Computed values

Within GGA-PBE, Rb2ScInF6 [Fm-3m, no. 225] is found to have a formation energy of -3.0 eV per atom.

Within GGA-PBE, a substitutional N impurity at the O site (site 1 of 4) in CdZn6O7 [C2/m, no. 12] (7.14% N substitution) is found to have a lattice constant a of 10.30 Å, a lattice constant b of 3.087 Å, a lattice constant c of 9.446 Å, a mean distance from the doped site to its 6 nearest neighbours of 2.201 Å and a change in volume per atom of 0.091 %.

Within rev-vdW-DF2, the (0 1 0) surface plane of Sn5Sb [Cm, no. 8] (12.1 Å thick film) (remark: doubtful: it includes the strain energy of another functional's geometry) is found to have a surface energy of 0.4 J/m².

Within GGA-PBEsol, a substitutional Sr impurity at the Y site in Na3CaYSe4 [P-43m, no. 215] (1 of 4 replaced) is found to have a lattice constant a of 6.547 Å, a mean distance from the doped site to its 4 nearest neighbours of 3.096 Å and a change in volume per atom of 3.043 %.

Within PET-OMat-S (machine-learned potential), Ti4Ni4SnGeSi2 [Pm] is found to have a formation energy of -0.6 eV per atom.

Ge substituting for C in rock-salt HfC [Fm-3m] (1 in 16) was studied in r2SCAN+rVV10 (remark: doubtful: it includes the strain energy of another functional's geometry), where its substitution energy equals 3.6 eV.

Within PBE+D3(BJ), Re3WS6Se2 [P3m1] (remark: doubtful: the cell and its end members may not have kept one structure) is found to have an energy of mixing from W2S3Se and Re2S3Se in the P3m1 structure of 15.38 meV/atom.

Within GGA-PBEsol, a substitutional Ge impurity at the P site in RbPb2PBr2 [P-6m2, no. 187] (1 of 4 replaced) (remark: doubtful: the moment doesn't fit the electron count, so bands are partly filled on this k-mesh) is found to have a calculated widest gap near the Fermi level of 0.240 eV and a calculated gap between filled and empty levels of 0.000 eV.

The neutral S self-interstitial in copper chromium disulfide [R3m, no. 160] (supercell of 28 atoms) was studied in r²SCAN, where its calculated widest gap near the Fermi level equals 0.584 eV and its calculated gap between filled and empty levels equals 0.584 eV. Experimentally, CuCrS2 (R3m) has a band gap of 0.83 eV (nanostructure, UV-vis-NIR absorption).

Within GGA-PBE, a neutral Nb vacancy (6-fold site) in Zr2Nb3SiCN3 [Cm, no. 8] (30-atom supercell, elemental reference states) (remark: doubtful: it includes the strain energy of another functional's geometry) is found to have a formation energy of 1.7 eV.

Within MACE-MPA-0 (machine-learned potential), HfSn2SiO8 [P-1, no. 2] is found to have a shear modulus (Hill average) of 110.1 GPa, a Young's modulus (Hill average) of 285.2 GPa, a highest zone-centre vibration of the computed cell of 733.9 cm⁻¹, a Poisson's ratio (Hill average) of 0.295, a longitudinal speed of sound in a polycrystal of 7.058 km/s and a transverse speed of sound in a polycrystal of 3.808 km/s.

Within DFT-LDA, InAlAsSb [R3m, no. 160] is found to have a density of states within about 0.2 eV of the Fermi level of 0.450 states/eV per atom and a mean Fermi velocity of 8.049 10⁵ m/s.

A sheet of BiSbSeTe2 [Pm] (1 layer) was studied in r2SCAN+D3(BJ), where its hole mass (harmonic mean over directions) equals 0.460 m_e.

NbCrGe [P-62m, no. 189] was studied in GGA-PBEsol, where its volume equals 14 Å³ per atom.

Within PBE+D3(BJ), As substituting for S (site 3 of 3) in Hf2TiS3Se3 [P3m1] (1 in 12) is found to have a lattice constant a of 3.597 Å, a lattice constant c of 17.45 Å, a mean distance from the doped site to its 3 nearest neighbours of 2.534 Å and a change in volume per atom of -0.263 %.

The (1 0 0) surface plane of sodium tetraselenophosphate [P-421c, no. 114] (11.1 Å thick film) was studied in GGA-PBE, where its electron affinity equals 3.9 eV.

Within PBE0, a substitutional Co impurity at the Ag site in RbAgO [I4/mmm, no. 139] (1 of 12 replaced) is found to have a calculated gap between filled and empty levels of 2.893 eV and a largest spin moment on one atom of 1.956 μB.

Within PBE+D3(BJ), a neutral Se-on-In antisite in InGa3Se3S [P3m1, no. 156] (supercell of 32 atoms) is found to have a calculated widest gap near the Fermi level of 0.717 eV and a calculated gap between filled and empty levels of 0.047 eV.

Within GGA-PBE, the (0 0 1) surface plane of cristobalite-type germanium(IV) oxide [P41212, no. 92] (11.0 Å thick film) is found to have an electron affinity of 6.0 eV.

Al3InN4 [P63mc] was studied in GGA-PBEsol, where its energy of mixing from AlN and InN in the P63mc structure equals 33.82 meV/atom.

Al2B2Sb3P [Fmm2, no. 42] was studied in GGA-PBEsol, where its density equals 4.645 g/cm³, its mean distance to the nearest neighbour equals 2.231 Å, its lattice constant a equals 7.641 Å, its lattice constant b equals 7.754 Å, its lattice constant c equals 11.39 Å and its mean distance from Sb to its 4 nearest neighbours equals 2.481 Å.

The (0 1 0) surface plane of Si2GeN4 [P21/m, no. 11] (4.4 Å thick film) was studied in HSE06@PBE, where its calculated smallest direct gap equals 2.023 eV.

Within DFT-LDA, the (11-20) surface plane of MgCdSTe [R3m, no. 160] (8.6 Å thick film) is found to have an electron affinity of 3.9 eV.

The (1 0 0) surface plane of tetragonal zirconium oxide sulfide (14.4 Å thick film) was studied in GGA-PBE, where its mean distance to the nearest neighbour equals 2.328 Å, its distance between the film's outermost nuclei equals 14.03 Å and its shortest distance between two atoms equals 2.018 Å.

Within MACE-MPA-0 (machine-learned potential), β-NaFeO2-type zinc germanium dinitride is found to have a volume of 12 Å³ per atom. Measurements on ZnGeN2 (Pna21) find a volume of 11.40 Å³/atom (diffraction).

Within GGA-PBEsol, Fe2W2Ni [Cmmm, no. 65] is found to have a volume of 12 Å³ per atom.

Within GGA-PBE, the (010) surface of WCu [Cmme] (8.2 Å film) (remark: doubtful: it includes the strain energy of another functional's geometry) is found to have a surface energy of 2.3 J/m².

Within GGA-PBE, La substituting for Sr in Sr2HfRuO6 [C2/m] (1 in 8) is found to have a density of states within about 0.4 eV of the Fermi level of 0.323 states/eV per atom, a spin polarisation near the Fermi level of -80.44 %, a net spin moment of the cell of 7 μB and a largest spin moment on one atom of 0.976 μB.

The (1 0 0) surface plane of CaCO [I4mm, no. 107] (5.4 Å thick film) was studied in GGA-PBE, where its work function equals 2.6 eV.

The (1 1 0) surface plane of Co3Fe2Ni [Pmm2, no. 25] (8.1 Å thick film) was studied in GGA-PBEsol, where its mean distance to the nearest neighbour equals 2.411 Å, its distance between the film's outermost nuclei equals 6.169 Å and its shortest distance between two atoms equals 2.389 Å.

Within PBEsol+D3(BJ), a neutral Sn vacancy (next to 1 Ge and 3 Sn) in Sn2GeSi [P3m1] (32-atom cell) is found to have a density of states within about 0.4 eV of the Fermi level of 0.272 states/eV per atom.

Within revPBE, ZrSnO4 [I41/amd] is found to have a calculated band gap of 2.6 eV.